ordered In0.25Al0.75As0.75P0.25 [P3m1] by BEEF-vdW → mean atomic volume 24.4 Å³/atom
rhombohedral cesium tribromogermanate [R3m] by HSE06 hybrid DFT → theoretical band-gap energy 2.13 eV
LiGaO2 (lithium metagallate) [I-42d] by HSE06 hybrid DFT → theoretical band-gap energy 5.08 eV; vs experiment: LiGaO2 (Pna21): band gap 5.6 eV (powder, optical band gap)
ZnTiF6 (zinc fluorotitanate) [Fm-3m], +1.5% biaxial strain in the (001) plane by r2SCAN50 → theoretical smallest direct gap 10.92 eV
monoclinic tungstia [P2_1/c], +2% uniaxial strain along [010] by r2SCAN meta-GGA (remark: doubtful: the cells may differ in a second way, such as a distortion that only some of them made, so their differences needn't come from the stated change) → strain energy -0.435 meV atom⁻¹, uniaxial tensile stress (negative in compression) 1.131 GPa
Nb3S5Se [P3m1] by rVV10 → DOS within ~0.2 eV of EF 0.998 states/eV per atom, GH 25.11 GPa, VRH Young's modulus 64.63 GPa, elastic stiffness constant C11 161.8 GPa, elastic stiffness constant C12 58.74 GPa, elastic stiffness constant C13 11.95 GPa
ordered Ba3Mg0.5Zn0.5Se4 [R32] by HSE06 hybrid DFT → volumetric mass density 4.852 g/cm³, nearest-neighbor distance averaged over all atoms 2.874 Å, lattice constant a 9.658 Å, length of lattice vector c 19.64 Å, mean first-shell distance at the Se site 3.050 Å
AlB2 (aluminium diboride) [P6/mmm], -1% uniaxial strain along [0001] by MACE-MPA-0 (machine-learned potential) → mean atomic volume 8.4 Å³/atom
BeCd3Se2Te2 [Fmm2] by MACE-MPA-0 (machine-learned potential) → aggregate shear-wave velocity VS 1.762 km/s, Debye characteristic temperature from elastic data 190.9 K
Kr [P63/mmc], at 3 GPa by HSE06+D3 → theoretical band-gap energy 8.93 eV; vs experiment: Kr (solid, Fm-3m) at ambient pressure: band gap 11.7 eV (from Wannier series limit, n=2 and 3 lines, optical exciton series)
Li4OCl2 [I4/mmm] by r2SCAN+D3(BJ)-ATM (remark: doubtful) → hole eff. mass (directional harmonic avg.) 1.950 m_e
Zr2VSi2 [P4/mbm] by r2SCAN meta-GGA → ρab (phonon-limited, 300 K) 18.74 μΩ·cm, ρph(300 K) along c 31.11 μΩ·cm, dimensionless electron–phonon coupling λel-ph 0.180, mean free path of electrons at room temperature 9.220 nm
CdAlSiN3 [P2_1] by DFT (PBEsol) (remark: without LO-TO splitting) → highest Γ-point phonon frequency 892 cm-1
Lu4Se5S [P-1] by DFT (PBEsol) → hole eff. mass (directional harmonic avg.) 0.329 m_e, GH 34.33 GPa, VRH Young's modulus 84.32 GPa, ν (Hill average) 0.228, speed of sound (longitudinal, polycrystalline) 3.628 km/s
Mg6SO3Se2 [P1] by DFT (PBEsol) → static relative permittivity 8.9
BaSiP2O8 [C2/m], at 3 GPa by r2SCAN+D4 → theoretical smallest direct gap 6.510 eV
AlNbO4 (aluminum orthoniobate) [F-43m] by BEEF-vdW → bulk elastic modulus 92 GPa
Ni7Al [I4/mmm], -0.75% biaxial strain in the (100) plane by HSE06 hybrid DFT → theoretical band-gap energy 0.00 eV
Cs2Al2P2S [C2/m] by DFT (PBEsol) → conduction-band effective mass 0.39 m_e
ordered ZrSi0.5Ge0.5O4 [I-4m2], -1% biaxial strain in the (110) plane by r2SCAN meta-GGA → mean atomic volume 11.3 Å³/atom
In3Al4P4As3 [R3m], at 1 GPa by HSE06 hybrid DFT → relative volume variation -1.300 %
NbZr4Zn3 [P4/mmm] by PET-OMat-S (machine-learned potential) → GH 32.95 GPa, VRH Young's modulus 89.54 GPa, elastic stiffness constant C11 127.2 GPa, elastic stiffness constant C12 110.1 GPa, elastic stiffness constant C13 87.82 GPa, elastic stiffness constant C33 127.5 GPa
Mg2LaZn2 [I4/mmm], -1% biaxial strain in the (110) plane by vdW-DF2 → mean atomic volume 23.5 Å³/atom
ZnCP2 [R-3m] by LAK → DOS within ~0.2 eV of EF 0.318 states/eV per atom, Fermi velocity averaged over the Fermi surface 6.751 10⁵ m/s